DFT results

SnHfSr₂O₆ (No. 83) by PW91 → hole mass (harmonic mean over directions) 1.171 m_e
Zn₂Sc (No. 139) by GGA-PBEsol → density of states within about 0.2 eV of the Fermi level 0.735 states/eV per atom, mean Fermi velocity 4.406 10⁵ m/s, shear modulus (Hill average) 46.85 GPa, Young's modulus (Hill average) 118.8 GPa, elastic constant C11 114.4 GPa, elastic constant C12 64.18 GPa
LuTaO4 (P21) by HSE06@PBE → theoretical band gap 5.2 eV
AlGaN₂ (No. 6), -2.4% biaxial strain in the (010) plane by GGA-PBEsol → electron effective mass 0.26 electron masses
AuCr2MnO4 (C2/m) by GGA-PBE (remark: doubtful) → density of states within about 0.2 eV of the Fermi level 0.167 states/eV per atom, spin polarisation near the Fermi level -82.39 %
beta-CrPO₄ by SevenNet-0 (machine-learned potential) (remark: not the ground state) → volume 11 Å³ per atom; vs measured: CrPO4 (Imma): volume = 11.74 Å³/atom (diffraction)
rock-salt HfN, -3% uniaxial strain along [001] by GGA-PBE (remark: without LO-TO splitting) → highest zone-center phonon 574 cm⁻¹
Mn₃RbF₁₂ (No. 87) by r²SCAN → largest spin moment on one atom 4.540 μB
TlNa (No. 123), P4/mmm order by GGA-PBE (remark: doubtful) → energy relative to the Fd-3m order 42.35 meV/atom
HfFeLiO₄ (No. 119) by GGA-PBE (remark: doubtful) → hole mass (harmonic mean over directions) 6.022 m_e
NaKSe (No. 129) by LDA → shear modulus (Hill average) 11.06 GPa, Young's modulus (Hill average) 28.80 GPa, elastic constant C11 38.39 GPa, elastic constant C12 18.03 GPa, elastic constant C13 15.59 GPa
TiZrBa₂O₆ (No. 123) by GGA-PBE → lattice constant a 5.830 Å, lattice constant c 4.160 Å, density 5.986 g/cm³, mean distance to the nearest neighbour 2.206 Å, shortest distance from O to its first shell of neighbours 1.998 Å, longest distance from O to its first shell of neighbours 2.125 Å
Fe2Si (P63/mmc) by revPBE → density of states within about 0.2 eV of the Fermi level 0.898 states/eV per atom, spin polarisation near the Fermi level -42.69 %, largest spin moment on one atom 2.074 μB
PbCaTe₂ (No. 123) by GGA-PBE (remark: doubtful) → hole mass (harmonic mean over directions) 0.145 m_e
TiHfO₄ (No. 164), on the lattice of HfSiO4 by GGA-PBE → electron effective mass 1.05 electron masses
PbSnBr₄ (No. 10), +1.8% shear strain between [010] and [001] by rev-vdW-DF2 → mean distance to the nearest neighbour 3.019 Å, shortest distance from Pb to its first shell of neighbours 3.048 Å, longest distance from Pb to its first shell of neighbours 3.060 Å
Mo₄TaCN₄ (No. 187), on the lattice of TaNb4CN4 by GGA-PBE → mean distance to the nearest neighbour 2.228 Å, mean distance from the Mo site to its 6 nearest neighbours 2.238 Å
Na2ZnSnO4 (C2221) by GGA-PBEsol → volume 15 Å³ per atom
In₂AgLiSe₄ (No. 82) by PBE+D3 → formation energy -0.7 eV per atom
WSTe (Cm) by PBE+D3(BJ) → volume 21 Å³ per atom
Al₂In₄P₅Sb (No. 6) by PBE+D3(BJ) (remark: doubtful: the gap is so narrow that the bands may be inverted) → electron effective mass 0.08 electron masses
Al₁₀CoTa (No. 148), -1.6% biaxial strain in the (0001) plane by PET-MAD-S 1.6 (machine-learned potential) → volume 15 Å³ per atom
half-Heusler CuMgSb by GGA-PBEsol → volume 20 Å³ per atom; vs measured: volume = 19.55 Å³/atom (diffraction)
GaInAsSb (No. 160) by GGA-PBE → formation energy -0.2 eV per atom